cubic CdSe (space group Fm-3m, No. 225), arsenic incorporated on the selenium sublattice (As_Se), 1 in 27
functional: PET-OMat-S (machine-learned potential)
energy of substitution: 1.59 eV

tetragonal Rh2EuGe2 (space group I4/mmm, No. 139), (100) surface, 6.2 Å film
functional: r²SCAN
WF: 3.99 eV

Cu4ScP2, (11-20) slab, about 8 Å thick (on the ordered crystal's own axes), with Ag for the outermost Cu
functional: r²SCAN
WF: 4.54 eV

rhombohedral Ag4Au (space group R-3m, No. 166), (10-11) surface, 9.9 Å film
functional: HSE
remark: doubtful: it includes the strain energy of another functional's geometry
surface energy per unit area: 0.91 J/m²

scheelite-type ScVO4 (space group I41/a), (101) surface, 13.2 Å film
functional: HSE
theoretical smallest direct gap: 4.279 eV
experimental value: bulk ScVO4 (I41/amd): optical gap 3.49 eV (77 K, lowest band of the luminescence excitation spectrum)

orthorhombic As2S3 (space group Pnma, No. 62), germanium incorporated on the arsenic sublattice (Ge_As) (5-fold site), 12.5% Ge
functional: r²SCAN+D3(BJ)
length of lattice vector a: 11.25 Å
cell length b: 3.480 Å
cell parameter along the c axis: 11.15 Å
average distance from the dopant site to its 5 nearest neighbors: 2.478 Å
volumetric strain based on volume per atom: -0.195 %

TaW6Mo (space group Cmmm), neutral Mo vacancy, 32-atom cell, from the pure elements
functional: PET-OMAD-S (machine-learned potential)
defect formation enthalpy ΔHf: 3.98 eV

Pt3Cu4 (space group I4/mmm), (001) surface, 12.1 Å film
functional: r²SCAN
mean nearest-neighbour distance: 2.538 Å
slab thickness between the outermost nuclei: 10.06 Å
min. internuclear distance: 2.487 Å

rhombohedral AlCrF6 (space group R-3, No. 148), (11-20) surface, 7.4 Å film
functional: HSE
surface energy per unit area: 0.94 J/m²

monoclinic Cu2Pd7 (space group C2/m, No. 12)
functional: PET-OMAD-S (machine-learned potential)
VRH shear modulus G: 50.16 GPa
Hill-averaged Young's modulus: 137.8 GPa
ν (Hill average): 0.373
polycrystalline P-wave velocity: 4.628 km s⁻¹
polycrystalline shear wave velocity: 2.081 km s⁻¹
θD from the mean sound velocity: 290.7 K

GeTe (space group P3m1), sheet, 1 layer
functional: r²SCAN+rVV10
remark: doubtful
valence band maximum below the vacuum level: 5.54 eV

3C-GaP, molybdenum incorporated on the gallium sublattice (Mo_Ga), 1 in 16
functional: r²SCAN
length of lattice vector a: 5.457 Å
average distance from the dopant site to its 4 nearest neighbors: 2.351 Å
volumetric strain based on volume per atom: 0.328 %

orthorhombic Pt4La3Ge4 (space group Immm, No. 71), neutral native lanthanum interstitial (La_i), 33-atom cell, from the pure elements
functional: GGA-PBEsol
defect formation enthalpy ΔHf: 2.70 eV

rhombohedral AlHf2N (space group R-3m, No. 166)
functional: r²SCAN
average volume per atom: 15.7 Å³ per atom

cubic OsCs2Cl6 (space group Fm-3m, No. 225), neutral vacancy on the cesium sublattice (V_Cs), 36-atom cell, from the pure elements
functional: r²SCAN
defect formation enthalpy ΔHf: 4.21 eV

monoclinic Sn3AsTe2 (space group C2/m, No. 12)
functional: GAM
theoretical band gap: 0.00 eV